Calculated properties

r²SCAN, harmonic predicts that delafossite CuInO2 has a lowest zone-center optical phonon frequency from r2SCAN (imaginary modes shown as negative) of 128 cm⁻¹, a highest zone-centre mode frequency from r²SCAN, neglecting LO–TO splitting of 671 cm⁻¹, a lowest cell-doubling phonon frequency (r2SCAN, negative if imaginary) of 38 cm⁻¹, a frequency of the most unstable phonon mode from r2SCAN (negative, or 0 if all modes are stable) of 0 cm⁻¹, a maximum phonon frequency (r2SCAN) of 723 cm⁻¹ and a first moment of the normalized r2SCAN phonon density of states of 312 cm⁻¹. In the lab, it shows a highest zone-centre phonon of 678 cm⁻¹ (3-layer polytype, powder, Raman). optB86b-vdW gives CuThCl (space group P-3m1) an E_form of -1.03 eV/atom. vdW-DF-cx predicts that Cs2Ag3Cl (space group P-3m1) has an E_form of -0.66 eV/atom. r²SCAN+rVV10, from the optical spectrum gives Hg3B2F7 (space group R-3m) a ħω_p (Drude) of 2.47 eV. r2SCAN predicts that Na2(ClO4)Cl (space group P4/nmm) has a mass density of 2.34 g cm⁻³, an E_compound − E_competing phases of 87 meV per atom and an atomisation energy per atom of 2.99 eV/atom. When Na2(ClO4)Cl (C2/c) is measured, the density is 2.5 g/cm³. r²SCAN+rVV10 gives Zn2P2S6 (space group C2/m) a sliding energy barrier of 1.16 meV/Å^2 and a barrier height for layer gliding (at the higher-barrier gap where there are two) of 1.16 meV/Å^2. r²SCAN+rVV10 gives cubic antiperovskite Ca3PbO an E_form of -1.80 eV/atom. a calculation of effective masses (r²SCAN on HSE06's structure, without spin-orbit coupling) gives YCuSe2 (space group P3m1) a smallest principal effective mass of holes of 0.62 m_e, a highest hole effective mass in any crystal direction of 0.98 m_e, a splitting between the top two valence bands at the VBM of 0.00 eV, a minimum energy separation to the next conduction band for states near the CBM of 1.82 eV and a minimum energy spacing between the highest and second-highest valence bands near the band edge of 0.00 eV. the Bethe-Salpeter equation (on r²SCAN's bands, from G0W0's gap) gives GaAsO4 (space group I-4) (gap: G0W0) a calculated excitation energy of the lowest bright exciton (using the G0W0 quasiparticle gap) of 6.61 eV. PBE predicts that Ti4ReGa3 (space group I4/mcm) has a largest local moment of 0.26 μB, a saturation magnetization of 0.12 T, a magnitude of the spin polarization at the Fermi level of 22 % and a min(E_non-FM) − EFM of 3 meV per magnetic atom. r2SCAN gives RbAuF2 (space group R-3m) a static relative permittivity of 3.9. PBEsol predicts that NbRuB3 (space group Cmcm) has a volume per atom of 9.3 Å³/atom.